## CsBaSrLaMg8Al8N16 in I-4
r2SCAN results
compression modulus: 133 GPa

## Au5Zn in C2/m
r2SCAN results
crystal density: 17.16 g cm⁻³
DOS at the Fermi level: 0.276 per eV per atom

## KBa3CdAsS3(0001) surface in R3m
r2SCAN results
remark: may be polar
surface formation energy: 0.28 J/m^2

## Al2Ge5O13 in C2/c
r2SCAN+rVV10 results
magnetic moment per atom: 0.00 μB/atom

## post-perovskite CaPtO3, start: r²SCAN
G0W0 from r2SCAN results
minimum over k of Ec(k) − Ev(k) in r2SCAN-based G0W0: 3.19 eV
energy difference between the lowest direct and fundamental quasiparticle gaps (G₀W₀, r²SCAN starting point): 0.15 eV

## Sr4CuFeO8 in Cmmm
r2SCAN results
E_f: -2.29 eV per atom

## PdV2O6(010) surface in P-1, on: cation
r2SCAN+U results
H2O adsorption energy (ΔE_ads) at a cationic metal or metalloid center: -0.97 eV
NH3 adsorption energy (ΔE_ads) at a cationic metal or metalloid center: -1.22 eV
adsorption energy difference (H2O minus NH3) at a metal or metalloid cation site: 0.24 eV

## KNa3Ga4Te8 in Cc
r2SCAN+rVV10 results
compression modulus: 22 GPa

## Ta48Ge15Sb in P1
PBEsol results
shear modulus of elasticity: 80 GPa
modulus of elasticity: 213 GPa

## CdGa32Al3N36 in P3m1, neutral vacancy on the N sublattice
r2SCAN results
change in net magnetic moment per vacancy: -0.80 μB

## RbYGeO4 in Pnma
HSE06 results
theoretical lowest direct bandgap: 5.22 eV

## CoNi3Pt2 in Pm
r2SCAN results
compression modulus: 213 GPa

## LuGe in P-62m
a learned potential, on a structure that the potential relaxed and DFT didn't results
mean atomic volume of the structure optimised with a machine-learned potential and not with DFT: 23.33 Å³ per atom
E_f (MLIP energy and geometry, not DFT-relaxed): -0.810 eV per atom
energy relative to competing phases from a machine-learning potential, on a geometry optimized with the potential but not with DFT: 63 meV atom⁻¹

## Al2SbAs in C2
G0W0 with spin-orbit coupling results
theoretical bandgap energy: 1.90 eV

## NH4ZnF3 in P-4m2
HSE06 results
cell volume per atom: 7.9 Å³ per atom

## Nb2ZnN(001) surface in Cmcm
r2SCAN results
workfunction: 3.88 eV

## Mg8Mo16O31N in Cm
r2SCAN+U results
crystal density: 5.50 g cm⁻³
formation energy ΔEcp relative to the most competing phases: 27 meV atom⁻¹

## Lu6Nb3C8 in P-31m
r2SCAN results
magnetic moment per atom: 0.05 μB/atom

## CaSc7V7O28(SO4) in Cm
HSE06 results
E_f: -2.90 eV per atom

## CoAlSi(101) surface in Pnma, spin-unpolarized
r2SCAN results
workfunction: 4.22 eV

## monoclinic Cu2SiS3
r2SCAN results
magnetic moment per atom: 0.00 μB/atom

## CuBS2 in P2_1
r2SCAN results
cell volume per atom: 14.1 Å³ per atom

## V2O(PO4) in I4_1/amd
r2SCAN results
shear modulus of elasticity: 96 GPa
modulus of elasticity: 244 GPa

## SiSe2 in I-43m
r2SCAN results
shear modulus of elasticity: 11 GPa
modulus of elasticity: 27 GPa

## La3Pt4 in R-3, spin-unpolarized
r2SCAN results
crystal density: 12.19 g cm⁻³
crystal binding energy relative to isolated atoms: 6.16 eV per atom
DOS at the Fermi level: 0.46 per eV per atom

## ReO2 in Pbcn
r2SCAN results
cell volume per atom: 10.4 Å³ per atom
experimental value: volume 10.41 Å³/atom (diffraction)

## Zr13Pd11Cu2Pb13 in R3
r2SCAN results
E_f: -0.55 eV per atom

## Ag2CuPSe4 in I-4
HSE06+D3 results
magnetic moment per atom: 0.00 μB/atom

## CdBe4Te5 in Pmn2_1
DD-RSH-CAM with spin-orbit coupling results
theoretical energy by which the lowest direct gap exceeds the band gap with the DD-RSH-CAM functional: 0.00 eV

## Dy3Sc2Ga3O12 garnet
r2SCAN results
compression modulus: 169 GPa

## CsLa2AgSe4 in Cmcm
r2SCAN results
compression modulus: 40 GPa

## GdGa18B5N24 in P1
HSE06 results
theoretical bandgap energy: 3.41 eV